zinc-blende CdTe by PBE+D3(BJ) → volume 34 Å^3/atom [measured: volume = 34.01 Å³/atom (diffraction)]
ordered Al0.5Ga0.5P (P-4m2), -0.75% uniaxial strain along [110] by PBE → volume 21 Å^3/atom
AlSb (F-43m) by r2SCAN+rVV10 → volume 29 Å^3/atom [measured: volume = 28.86 Å³/atom (diffraction)]
w-BN (P6_3mc), -3% biaxial strain in the (10-10) plane by PET-OMAD-S (machine-learned potential) → volume 6 Å^3/atom [measured: unstrained BN (F-43m): volume = 5.91 Å³/atom (diffraction)]
PtS (P4_2/mmc) by PET-OMat-S (machine-learned potential) → volume 19 Å^3/atom [measured: volume = 18.36 Å³/atom (diffraction)]
Suzuki-type FeLi6Cl8 by PBE → volume 18 Å^3/atom
Ba2OS (R-3m), +2% biaxial strain in the (0001) plane by PET-OMat-S (machine-learned potential) → volume 28 Å^3/atom
In2O3 (R-3) by PBE → volume 14 Å^3/atom [measured: In2O3 (R-3c): volume = 12.61 Å³/atom (diffraction)]
GeBiGaSe4 (I-4m2) by optB88-vdW → volume 27 Å^3/atom
NaLiTaNbO6 (C2), +2% biaxial strain in the (100) plane by SevenNet-l3i5 (machine-learned potential) → volume 14 Å^3/atom
Cr3VSi4 (R3), +1.6% biaxial strain in the (0001) plane by LDA → volume 12 Å^3/atom
ordered Ge0.7Si0.3 (R3m), -1.5% biaxial strain in the (0001) plane by Tersoff (force field) → volume 21 Å^3/atom